Computed values

In4Ga2Te3Se3 (P3m1, No. 156) was studied in mBEEF, where its direction-averaged hole mass mh (harmonic mean) equals 0.252 m₀.
Within r²SCAN+rVV10, FePdSe4 (P-1, No. 2) (remark: doubtful: it includes the strain energy of another functional's geometry) is found to have a relative energy vs. P21/c ordering of 4.602 meV/atom.
La3B2C2As2 (C2/m, No. 12) was studied in MACE-MPA-0 (machine-learned potential), where its formation energy equals -0.53 eV/atom.
CoCu6Al7 (P2/m) was studied in PBEsol, where its formation energy equals -0.26 eV/atom.
CsRbBrI (P4/mmm, No. 123) (ε_[100] = -3%, uniaxial) was studied in PET-OMAD-S (machine-learned potential) (remark: without LO-TO splitting), where its top zone-centre optical mode equals 86 cm⁻¹.
Sr2SnO4 (P42/ncm) (-0.5% uniaxial strain along [001]) was studied in r²SCAN, where its strong-absorption edge at α = 10 × 10⁴ cm⁻¹ equals 4.763 eV, its reflectivity at 589 nm equals 10.23 %, its refractive index n (λ = 589 nm) equals 1.941, its absorption index k at 589 nm equals 0.000, its refractive index n (λ = 193 nm) equals 2.449 and its absorption index k at 193 nm equals 0.571.
K2CrSe2 (Ibam, No. 72) was studied in LDA (remark: not the ground state), where its net spin moment equals 0.80 μB/atom.
Within PET-OMat-S (machine-learned potential), AlB6As7 (R3, No. 146) is found to have a lowest Γ-point phonon frequency excluding acoustic modes (imaginary reported as negative) of 148.9 cm⁻¹.
Within PBEsol, cubic GeTe (Fm-3m) is found to have an atomic volume of 25.8 Å^3/atom. Experiment gives it a volume of 27.16 Å³/atom (diffraction).
C14H8Hg2I4S6 (P-1, No. 2) was studied in HSE06+D3 (remark: doubtful: the cell may not be fully relaxed), where its atomic volume equals 19.0 Å^3/atom. Measurements on it find a volume of 17.91 Å³/atom (100 K, diffraction).
Within WC, Np (P4/nmm, No. 129) (under biaxial strain of +3.6% in the (001) plane, other dimensions fixed) is found to have a DOS near EF (about ±0.2 eV) of 2.785 states/eV per atom and an average band velocity magnitude at EF of 1.697 10⁵ m/s.
Within HSE06, Mg4Rh2IrAu (R-3m, No. 166) is found to have a calculated band gap Eg of 0.00 eV.
Within r²SCAN, Zr2TiGe2 (P4/mbm, No. 127) (lattice fixed to that of Zr2TiSi2) is found to have a mean NN distance of 2.630 angstrom and an average Ge-site bond length (9 nearest neighbors) of 2.727 angstrom.
Cr7Ge (Pm-3, No. 200) (biaxial ε∥ = -1%, (111) plane) was studied in mBEEF, where its DOS near EF (about ±0.2 eV) equals 0.766 states/eV per atom.
RbRuTe2 (C2/c, No. 15) (at 1.5 gigapascals) was studied in r²SCAN, where its lattice parameter a equals 7.427 angstrom, its b-axis lattice constant equals 12.47 angstrom, its lattice parameter c equals 5.999 angstrom, its calculated density equals 5.808 g cm⁻³, its mean NN distance equals 2.794 angstrom and its average Te-site bond length (2 nearest neighbors) equals 2.537 angstrom.
Within Stillinger-Weber (force field), ordered ZnS0.2Te0.8 (I-4, No. 82) is found to have a lowest Γ-point phonon frequency excluding acoustic modes (imaginary reported as negative) of 85.35 cm⁻¹.
AgInAl5 (P4/mmm, No. 123) was studied in r²SCAN, where its atomic volume equals 19.2 Å^3/atom.
CsLaCdS3 (Cmcm, No. 63) was studied in PBEsol, where its atomic volume equals 30.0 Å^3/atom.
MoMn2Al5 (I4/mmm, No. 139) (ε_[100] = -4.5%, uniaxial) was studied in PBEsol, where its calculated band gap Eg equals 0.00 eV.
Within PBEsol, KAuCdS2 (P2/c, No. 13) is found to have a bulk modulus K of 24 GPa.
LaMnSbO6 (P312) (+2% biaxial strain in the (0001) plane) was studied in mBEEF, where its net spin moment equals 0.33 μB/atom.
Within r²SCAN, MgScAg2 (P4/mmm, No. 123) (lattice fixed to that of MgYAg2) is found to have a mean NN distance of 3.001 angstrom and an average Sc-site bond length (14 nearest neighbors) of 3.199 angstrom.
Al2Se3 (Pna21, No. 33) (ε_[100] = +0.8%, uniaxial) was studied in TPSSh, where its calculated band gap Eg equals 1.83 eV. In experiments on unstrained Al2Se3 (wurtzite, P63mc), the band gap is 3.1 eV (298 K).
In8Ge3 (C2/m, No. 12) was studied in r²SCAN (remark: doubtful: the k-mesh, or the interpolation on it, may be too coarse), where its formation energy equals 0.17 eV/atom.